orthorhombic AgLaPbSeTe$_2$ in Cmcm, No. 63 by TM → mean atomic volume 29.1 Å³ per atom
monoclinic IrFe$_5$ in C2/m, No. 12 by HSE → calculated band gap 0.00 eV
cubic RuW$_3$ in Pm$\bar{3}$m, No. 221 by HSE (remark: doubtful: it includes the strain energy of another functional's geometry) → formation energy 0.37 eV/atom
orthorhombic ZnPd$_4$La in Cmmm, No. 65 by LDA (VWN) → D(E) averaged from about 0.2 eV below to about 0.2 eV above E$_F$ 0.383 states/eV per atom
tetragonal SnS$_2$ in I$\bar{4}$2d, No. 122 by HLE17 → calculated band gap 2.36 eV [measured: SnS2 (hexagonal, P-3m1): band gap 2.3 eV]
monoclinic Al$_2$AgLiTeSe$_3$ in Cm, No. 8 by GGA-PBEsol → incompressibility 46 GPa
tetragonal HgLi$_2$Br$_4$ in I$\bar{4}$2m, No. 121 by DFT-LDA → average high-frequency dielectric constant 3.604, static refractive index n(0) averaged over directions 1.898, extraordinary minus ordinary refractive index 0.026
orthorhombic NbReB$_2$ in Amm2, No. 38 by r²SCAN (remark: without LO-TO splitting) → highest-frequency Γ mode without LO–TO splitting 700 cm-1
tetragonal MnBaGe in P4/nmm, No. 129, ε$_{biax}$ = -2% in the (100) plane by GGA-PBEsol → calculated band gap 0.00 eV
orthorhombic Al$_4$Ga$_3$Zn in Imm2, No. 44 by HSEsol → calculated band gap 0.00 eV
VGe2 in I4/mmm, +3.6% shear strain between [001] and [110] by GGA-PBEsol → lowest zone-center optical phonon frequency (negative if imaginary) 172.3 cm-1
rhombohedral InScRb$_2$Br$_6$ in R$\bar{3}$, No. 148 by DFT-LDA (remark: doubtful: it includes the strain energy of another functional's geometry) → formation energy -1.78 eV/atom
tetragonal O in P4$_2$/mnm, No. 136, P = 1.5 GPa by r2SCAN+D3(BJ) → magnetic moment per atom 1.00 μB per atom
tetragonal WTa$_2$HfO$_{10}$ in P4mm, No. 99 by mBEEF (remark: doubtful) → directionally averaged hole effective mass (harmonic mean) 0.576 m0
rhombohedral PbBaSSe in R3m, No. 160 by PET-OMAD-S (machine-learned potential) → c$_{44}$ 35.71 GPa, ν (Hill average) 0.288, longitudinal wave velocity of the polycrystalline aggregate 3.466 km/s, aggregate shear-wave velocity V$_S$ 1.891 km/s, elastic-constant Debye temperature T$_D$ 201.3 K
rhombohedral Y$_3$N$_2$ in R$\bar{3}$m, No. 166, cell parameters taken from Sc$_3$N$_2$ by r²SCAN (remark: doubtful: a control may not isolate what it is meant to, or may not be quite as described) → direction-averaged Drude plasma frequency 3.078 eV, bare in-plane plasma frequency ω$_p$,ab 3.283 eV, unscreened plasma frequency along c 2.619 eV, bulk resistivity × MFP, directional mean 15.55 10⁻¹⁶ Ω m², ab-plane ρ × λ 13.55 10⁻¹⁶ Ω m², c-axis resistivity–mean free path product 22.09 10⁻¹⁶ Ω m²
tetragonal Cu$_2$Sc$_3$Mg in P4/mmm, No. 123 by GGA-PBEsol → c$_{33}$ 93.22 GPa, c$_{44}$ 55.28 GPa, direction-averaged Drude plasma frequency 3.889 eV, bare in-plane plasma frequency ω$_p$,ab 4.199 eV, unscreened plasma frequency along c 3.179 eV, bulk resistivity × MFP, directional mean 13.75 10⁻¹⁶ Ω m²
Li4In3Ga in P4/mmm by r2SCAN+rVV10 (remark: doubtful) → D(E) averaged from about 0.2 eV below to about 0.2 eV above E$_F$ 0.265 states/eV per atom
La2Se2HF in P-6m2 by HSE → calculated band gap 2.67 eV
hexagonal MoAs in P$\bar{6}$m2, No. 187, uniaxial strain ∥ [0001]: -3%, transverse dimensions constant by rSCAN → calculated band gap 0.00 eV
trigonal Cu$_2$BaGeS$_4$ in P3$_1$21, No. 152 by AM05 → mean atomic volume 21.3 Å³ per atom [measured: Cu2BaGeS4 (P31): volume 21.65 Å³/atom (diffraction)]
orthorhombic Ga$_2$Zr$_3$Ti in Fmm2, No. 42 by HSE → calculated band gap 0.00 eV
monoclinic W$_3$MoC$_4$ in Cm, No. 8 by r²SCAN → D(E) averaged from about 0.4 eV below to about 0.4 eV above E$_F$ 0.430 states/eV per atom, VRH shear modulus G 88.28 GPa, Young's modulus (Voigt–Reuss–Hill average) 230.0 GPa, highest Γ-point phonon frequency of the simulation cell 678.5 cm-1, E$_{mix}$ (ref. WC and MoC, both Cmcm) -4.390 meV atom⁻¹, ν (Hill average) 0.303
tetragonal Au$_6$PdCd in I4/mmm, No. 139 by PET-OMat-S (machine-learned potential) (remark: without LO-TO splitting) → highest-frequency Γ mode without LO–TO splitting 146 cm-1